First-principles data

(110)-oriented tetragonal GaAu₂Y₃ surface (space group P4/mmm), 10.0-Å-thick slab / r²SCAN / surface formation energy: 1.08 J m⁻²
trigonal Pd₆Sr₂Ge₃ (space group P31m), Sr-site Zr (Zr_{Sr}), sublattice concentration 1/6 / HSE (remark: doubtful: it includes the strain energy of another functional's geometry) / substitutional energy: 0.40 eV
(100)-oriented tetragonal Ag₄Mg₂Sr surface (space group I4/mmm), 7.2-Å-thick slab / r2SCAN+SOC (remark: doubtful) / DOS near EF (about ±0.2 eV): 0.444 states/eV per atom
(010)-oriented orthorhombic Ti₂ZrGeO₈ surface (space group Cmm2), 9.9-Å-thick slab / rigid-ion Morse (force field) / surface formation energy: 1.88 J m⁻²
trigonal CoTiSi (space group P31m), Ti-site Y (Y_{Ti}), sublattice concentration 1/9 / HSE / DOS near EF (about ±0.4 eV): 0.339 states/eV per atom
(010)-oriented orthorhombic Al₃GaBAs₅ surface (space group Imm2), 7.7-Å-thick slab / GGA-PBEsol / electron affinity: 4.60 eV
hexagonal WO3 (space group P6/mmm), Ag substituting for W, 16.7% Ag / SCAN+rVV10 (remark: doubtful: the moment doesn't fit the electron count, so bands are partly filled on this k-mesh) / total spin magnetic moment of the cell: 1.222 Bohr magnetons / largest on-site spin moment: 0.116 Bohr magnetons
(112̄0)-oriented trigonal CoSnMgF₆ surface (space group P312), 8.0-Å-thick slab / GGA-PBEsol / surface formation energy: 0.40 J m⁻²
ScGeTe3 (space group P21/m), sheet, 2 layers / r2SCAN+rVV10 / electron work function: 5.49 eV
(010)-oriented tetragonal Al₄GaIr surface (space group I4₁/amd), 10.5-Å-thick slab / HSE / calculated Eg: 0.00 eV
tetragonal Al₈Ag₈CaSr₃ (space group I4mm) / GGA-PBEsol / DOS near EF (about ±0.4 eV): 0.515 states/eV per atom / mixing enthalpy with respect to P4/nmm SrAg₂Al₂ and P4/nmm CaAg₂Al₂: 0.542 meV/atom
monoclinic V₂NiSe₆ (space group C2/m), two-dimensional crystal, 2L / r2SCAN+rVV10 / DOS near EF (about ±0.2 eV): 0.291 states/eV per atom
monoclinic K₂N₂F (space group C2/m) / PET-MAD-S 1.6 (machine-learned potential) / G_Hill: 13.90 GPa / polycrystalline Young's modulus (Hill): 35.41 GPa / VRH Poisson's ratio: 0.274 / longitudinal acoustic velocity (polycrystalline average): 4.424 km s⁻¹ / transverse elastic wave velocity in the polycrystal: 2.470 km s⁻¹ / elastic Debye temperature θD: 311.0 K
rhombohedral CdMgS₂ (space group R3m), neutral vacant S site (Va_{S}) (next to 4 Mg), 32-atom host supercell, chemical potentials taken from the elemental phases / LDA (remark: doubtful: it includes the strain energy of another functional's geometry) / formation enthalpy: 4.44 eV
(110)-oriented tetragonal Ni₂Sc₃Mg surface (space group P4/mmm), 8.9-Å-thick slab / r²SCAN / electron work function: 3.44 eV
cubic SnTaK₂O₆ (space group Fm3̄m), Sn-site Ge (Ge_{Sn}), sublattice concentration 1/4 / r²SCAN / DOS near EF (about ±0.4 eV): 0.470 states/eV per atom
tetragonal Ga₂PdCo₂IrMn₂ (space group P4̄m2) / MS1 / DOS near EF (about ±0.4 eV): 0.444 states/eV per atom / spin polarisation of the electronic states near the Fermi level: 33.26 % / largest on-site spin moment: 3.447 Bohr magnetons
tetragonal ZnPt₂TiLa (space group I4̄m2) / HSE / DOS near EF (about ±0.2 eV): 0.676 states/eV per atom
hexagonal ZrHfN₂ (space group P6̄m2), Zr-site Ta (Ta_{Zr}), sublattice concentration 1/9 / r²SCAN / DOS near EF (about ±0.4 eV): 0.248 states/eV per atom
Cr4AgZnTe8 (space group F-43m) / HISS / calculated Eg: 0.00 eV
MgAgSb (space group I-4c2), Au substituting for Ag (9-fold site), 1 in 8 / revM06 / calculated largest energy gap near the Fermi level: 1.570 eV / calculated electronic gap between occupied and empty levels: 1.570 eV; vs lab value: undoped MgAgSb (I-4c2): band gap = 0.16 eV (estimate from experiment)
cubic Y₄Sb₃Bi (space group Pm3̄m), Bi-site As (As_{Bi}), sublattice concentration 1/4 / rMS-RPBEl (remark: doubtful: it includes the strain energy of another functional's geometry) / substitutional energy: -1.18 eV
NbW2S5Te (space group Cm), sheet, 2 layers / HSE06+D3(BJ) / calculated Eg: 0.00 eV
tetragonal In₃Pd₁₂Co (space group P4/mmm) / GGA-PBEsol / DOS near EF (about ±0.4 eV): 0.912 states/eV per atom / spin polarisation of the electronic states near the Fermi level: -18.99 % / largest on-site spin moment: 2.049 Bohr magnetons